| formula | space group | system | method | remark | result | experiment |
|---|---|---|---|---|---|---|
| CrPt2Cd | No. 123 | - | AM05 | - | net magnetic moment μ 0.00 μ_B/atom | - |
| rock-salt GaN | Fm-3m | - | MN12-SX | - | computed E_gap 2.08 eV | GaN (hexagonal, P63mc): band gap = 3.44 eV (298 K) |
| NbV2S2Se4 | P3m1 | spins alternating (11-20) planes | rev-vdW-DF2 | doubtful: the cells may differ in a second way, such as a distortion that only some of them made, so their differences needn't come from the stated change | volume 19.6 Å³/atom | - |
| TeBiCl | P3m1 | - | PBEsol+D3 | doubtful: it relaxed to a cell whose proportions differ from the given one's by over 8% | bulk modulus K 36 GPa | TeBiCl (hexagonal layered low-pressure phase, P63mc): bulk modulus = 29 GPa (high-pressure powder XRD) |
| Sr3Sc2O6 | No. 139 | - | rigid-ion Morse (force field) | without LO-TO splitting | highest optical phonon frequency at Γ 750 cm-1 | - |
| Nb2InC MAX phase | P63/mmc | - | PBEsol | - | E_f -0.52 eV per atom | - |
| Pt5Al3 | No. 65 | - | HSE06 | - | volume 14.5 Å³/atom | - |
| cinnabar (HgS) | - | at a pressure of 2 GPa | HSE06+D3 | doubtful: two programs disagree under rev-vdW-DF2 | electron effective mass 0.44 m_0 | HgS (zinc blende, F-43m) at ambient pressure: electron mass = 0.05 m_e |
| AgFeSnSe4 | No. 74 | biaxial ε∥ = -1%, (001) plane | PBEsol | - | net magnetic moment μ 0.13 μ_B/atom | - |
| HfZrMoSe6 | R3 | - | TPSS | doubtful | index of refraction at 589 nm 2.305; extinction coefficient at 589 nm 1.959 | - |
| Ca6CrSO7 | No. 216 | - | PBEsol | - | spin polarization P close to the Fermi level 100 %; G_VRH 58.30 GPa; Young's modulus (Voigt–Reuss–Hill average) 146.5 GPa; elastic stiffness constant C11 194.0 GPa; elastic stiffness constant C12 53.29 GPa; elastic stiffness constant C44 51.40 GPa | - |
| Ba5BiAsO2 | Cm | on the lattice of Ba5BiSbO2 | rMS-RPBEl | - | computed Eg^dir 1.314 eV | - |
| F | No. 12 | - | r2SCAN+D3(BJ) | doubtful | directionally averaged hole effective mass (harmonic mean) 3.904 m_0 | - |
| HgCdSTe | No. 160 | - | SevenNet-0 (machine-learned potential) | - | volume 31.6 Å³/atom | - |
| Ta2Ni3 | No. 129 | - | EAM (force field) | doubtful: it relaxed to a cell whose proportions differ from the given one's by over 8% | volume 13.3 Å³/atom | - |
| Hf3SnSe7Te | No. 156 | - | optB88-vdW | doubtful: it includes the strain energy of another functional's geometry | E_f -1.11 eV per atom | - |
| PbZrN2 | No. 166 | - | WC | doubtful: it includes the strain energy of another functional's geometry | E_f -0.72 eV per atom | - |
| CsRb2Ag3As2 | No. 166 | - | DD-RSH-CAM | - | computed E_gap 2.28 eV | - |
| Rb2IrBr5 | No. 123 | keeping the Cs2IrBr5 lattice | PBEsol | - | density of states N(E) averaged over approximately EF ± 0.2 eV 0.913 states/eV per atom | - |
| MgCdScN | R3m | - | PET-OMAD-S (machine-learned potential) | - | aggregate shear-wave velocity VS 2.328 km/s; Debye temperature derived from elastic moduli 302.7 K | - |
| In5Sn3 | No. 123 | - | PET-OMAD-S (machine-learned potential) | doubtful: it relaxed to a cell whose proportions differ from the given one's by over 8% | elastic stiffness constant C44 16.10 GPa; Hill-averaged Poisson ratio 0.436; polycrystalline P-wave velocity 2.643 km/s; aggregate shear-wave velocity VS 0.887 km/s; Debye temperature derived from elastic moduli 101.5 K | - |
| Ta3In2Se6 | No. 155 | - | r2SCAN | - | E_f -0.79 eV per atom | - |
| Mg3Zn3S4Se2 | No. 156 | - | HSE06 | - | unit-cell parameter a 3.985 Å; c-axis length 19.54 Å; ρ_calc 3.432 g cm⁻³; average nearest-neighbor distance ⟨dNN⟩ 2.405 Å; shortest S–X distance (X in the first shell) 2.346 Å; distance from sulfur to the furthest atom in its first coordination sphere 2.458 Å | - |
| MgHg2SSe2 | No. 156 | - | MS-PBEl | - | density of states N(E) averaged over approximately EF ± 0.2 eV 0.384 states/eV per atom | - |